DFT results

Ti4CN3 in No. 47, (001) in-plane biaxial strain of +1.5%; MACE-MPA-0 (machine-learned potential); atomic volume 9.9 A^3/atom
ordered Sn0.25Si0.75C in No. 25; PET-MAD-S 1.6 (machine-learned potential) (remark: without LO-TO splitting); highest phonon wavenumber at q = 0 (without LO–TO splitting) 853 cm-1
HfTiNbN3 in P3m1, -2.4% biaxial strain in the (0001) plane, other dimensions held; DFT (PBE) (remark: doubtful); distance from N to its farthest first-shell neighbor 2.204 Å
ordered Al0.5Ga0.5N in No. 156; HSE06 hybrid DFT; theoretical minimum direct band gap 3.909 eV
Ta4Ge3C in Pm; DFT (PBEsol); ΔHf 0.14 eV per atom
SnZnO2 in No. 99, pressurized to 1.5 GPa; PBE+D2 (remark: doubtful); harmonic mean of the directional hole effective masses 0.760 mₑ
ReO3 in No. 182, (0001) in-plane biaxial strain of +3%; DFT (PBEsol); density of states within about 0.2 eV of the Fermi energy 0.216 states/eV per atom; average of the two in-plane principal stresses (tension taken as positive) 8.941 GPa
InLiCs2Cl6 in No. 123; DFT (PBE); theoretical electronic band gap 0.95 eV
MoRuCN in No. 187, pressurized to 6 GPa; DFT-LDA; density of states within about 0.2 eV of the Fermi energy 0.664 states/eV per atom
GaAl3O6 in R3, +3% uniaxial strain along [0001]; revTPSS; theoretical electronic band gap 4.70 eV [experimental value: GaAl3O6 (alloy, R-3c): band gap 7.88 eV (film, XPS energy-loss onset)]
Sb3GaAs4 in No. 156, pressurized to 2 GPa; DFT (PBEsol); length of lattice vector a 4.694 Å; c 11.38 Å; mass density 5.619 g/cm^3; mean nearest-neighbor separation 2.680 Å; shortest As–neighbor distance in the first coordination shell 2.615 Å; distance from As to its farthest first-shell neighbor 2.814 Å
Cu2CoZr2F14 in C2/m; PBE+U; highest spin magnetic moment among all atomic sites 2.810 μB
ZnCdSeTe in P3m1, +1% biaxial strain in the (11-20) plane; Stillinger-Weber (force field); atomic volume 28.3 A^3/atom
PdFe3Li3O8 in No. 166, (0001) in-plane biaxial strain of +1.6%; DFT (PBEsol); magnetization M 0.98 μB per atom
AlAuO2 in No. 123; DFT-LDA; Fermi-surface average of vF 2.217 10⁵ m/s
FeRuTa2 in No. 123; DFT (PBEsol); atomic volume 14.8 A^3/atom
SnPbSe3 in No. 160; DFT-LDA; atomic volume 25.3 A^3/atom
ordered In0.5Ga0.5N in No. 156; HSE06@PBE; theoretical electronic band gap 1.28 eV [experimental value: In0.5Ga0.5N (alloy, wurtzite, P63mc): band gap 1.75 eV (film, 295 K, optical absorption)]
Hf5Ge3 in P63/mcm, -1.5% biaxial strain in the (10-10) plane; PET-OMat-S (machine-learned potential); atomic volume 18.8 A^3/atom
ordered Mg0.5Cd0.5S0.5Se0.5 in No. 156, (10-10) in-plane biaxial strain of -2.4%; GW (G0W0 from PBE); theoretical electronic band gap 2.34 eV
In2PAs in I-42d; GFN1-xTB (tight binding); atomic volume 27.2 A^3/atom
RuPdSi in No. 189, (0001) in-plane biaxial strain of +2%; DFT (PBE); density of states within about 0.2 eV of the Fermi energy 0.960 states/eV per atom; degree of spin polarisation around EF -5.57 %; highest spin magnetic moment among all atomic sites 0.148 μB
SnCdLu in No. 216; DFT (PBEsol); ΔHf -0.17 eV per atom
Fe2BaS3 in No. 63; SCAN (remark: doubtful: it includes the strain energy of another functional's geometry); ΔHf -1.01 eV per atom
ZrTaC2 in No. 129; DFT (PBE) (remark: doubtful); density of states within about 0.2 eV of the Fermi energy 0.244 states/eV per atom
Co14GdTm3B6 in No. 191; PBE+U; length of lattice vector a 4.999 Å; c 12.74 Å
Ge5Si9 in C2, +1.6% biaxial strain in the (001) plane, other dimensions held; MACE-MPA-0 (machine-learned potential); E(ε) − E(0) 6.021 meV/atom; average of the two in-plane principal stresses (tension taken as positive) 2.724 GPa
Ni2Pt2Fe in No. 44; PET-OMat-S (machine-learned potential); bulk modulus 182 GPa
PtTiSi in No. 62; DFT (PBEsol); atomic volume 14.5 A^3/atom
Zn2SiMoO7 in No. 8, constrained to the Cd2SiMoO7 lattice; DFT (PBE); theoretical electronic band gap 2.65 eV
Pb2SnSSe2 in Immm; DFT (PBEsol); ΔHf -0.50 eV per atom
Na2O in Pn-3m; DFT-LDA; elastic stiffness constant C11 30.63 GPa; elastic stiffness constant C12 37.11 GPa; elastic stiffness constant C44 14.20 GPa